Calculated properties

Formula & Symmetry & Case & Functional & Result & measured \\
\hline
trigonal ZrTi3C2 & P-3m1 & - & r²SCAN & V/N 14.4 Å^3/atom & - \\
tetragonal Ni2Te & P4/nmm & - & r²SCAN & heat of formation -0.02 eV atom⁻¹ & - \\
tetragonal CuAl2Se4 & I-42m & - & r²SCAN & heat of formation -0.75 eV atom⁻¹ & - \\
TaBe2 & Fd-3m & (100) surface & r²SCAN & work function 3.83 eV & - \\
monoclinic CsSc4Se6 & P2/m & - & GGA-PBEsol & magnetic moment 0.00 μ_B/atom & - \\
cubic Sc3AsS3(3 1 0) surface & I4132 & - & r²SCAN & surface energy γ 0.70 J/m2 & - \\
monoclinic KSr2Si2PN6 & P21/c & - & GGA-PBEsol & magnetic moment 0.00 μ_B/atom & - \\
tetragonal Cu2ZnTiS4 & I-42m & - & HSE06 & heat of formation -0.89 eV atom⁻¹ & - \\
orthorhombic Rh5Ge3(1 2 0) surface & Pbam & - & r²SCAN & surface energy γ 1.58 J/m2 & - \\
Ir2TaGa & Fm-3m & - & r²SCAN & heat of formation -0.41 eV atom⁻¹ & - \\
hexagonal Sr2CaTi3Si3 & P63/mcm & - & r²SCAN & magnetic moment 0.00 μ_B/atom & - \\
monoclinic C3AsN3F8(1 1 -2) surface & C2/c & - & r2SCAN+rVV10 & surface energy γ 0.11 J/m2 & - \\
rhombohedral Hf3N2 & R3m & - & r²SCAN & magnetic moment 0.00 μ_B/atom & - \\
monoclinic PbGeS4 & P21/c & - & HSE06 with spin-orbit coupling & ΔEg (smallest vertical gap minus band gap, HSE06 with SOC) 0.09 eV; spin–orbit lowering of the HSE06 gap Eg 0.43 eV & - \\
Mg8Hg4Ti8O11 & R-3m & (0001) surface & r²SCAN & work function 4.20 eV & - \\
trigonal Li2HfN2 & P-3m1 & - & HSE06 & calculated Eg (direct) 3.87 eV; calculated Eg^SOC 2.89 eV & - \\
RbLiO & Cmce & - & r2SCAN+rVV10 & V/N 15.9 Å^3/atom & RbLiO (Pnma): volume 17.11 Å³/atom (diffraction) \\
rhombohedral RbZr4N5 & R-3m & - & r²SCAN & calculated E_gap 0.00 eV & - \\
monoclinic RbZn3GaS5 & C2/c & point defect P_S & the study of a defect (r2SCAN, against HSE06's band edges, with one trapped carrier's self-interaction removed) & peak position of the acceptor luminescence band 1.75 eV & - \\
rhombohedral La3IrO6 & R-3 & - & HSE06 & magnetic moment 0.00 μ_B/atom & - \\
BaIr2Al9 & P6/mmm & - & r²SCAN & lowest antisite pair formation energy 3.27 eV & - \\
B33 nickel titanium & Cmcm & - & r²SCAN & calculated density 6.54 g/cc; cohesion energy 5.07 eV atom⁻¹; DOS(EF) 0.386 per eV per atom & TiNi (phase not stated): density 6.45 g/cm³ (55-Nitinol, near-equiatomic) \\
tetragonal La4ZnO4TeSe2 & I-4m2 & point defect As_Se & r2SCAN, against HSE06's band edges & acceptor transition level of the dopant relative to the valence-band maximum 0.77 eV; deepest defect transition level, from the nearer of the VBM and CBM 0.77 eV & - \\
orthorhombic Sr6Mn2Fe2O13 & Cmmm & - & r²SCAN & bulk modulus B0 135 GPa & - \\